Simulation summary

Crystal	Symmetry	System	measured	Theory	Result
MnMoP$_2$	P$\bar{3}$m1	-	-	revPBE	net magnetic moment μ 0.40 μ_B/atom
MnP-type PdSi	Pnma	+2.4% biaxial strain in the (010) plane, other dimensions held	-	DFT-PBEsol	mean nearest-neighbor separation 2.463 Å; minimum first-shell coordination distance d$_{min}$ of Pd 2.463 Å; longest Pd bond length in the first coordination shell 2.954 Å
PtS$_2$	P$\bar{3}$m1	-	volume 18.26 Å³/atom (diffraction)	PBE+D3(BJ)	average volume per atom 17.2 Å³/atom
TiTa5Al6	P2/m	at 12 GPa	-	PET-OMat-S (machine-learned potential)	average volume per atom 15.5 Å³/atom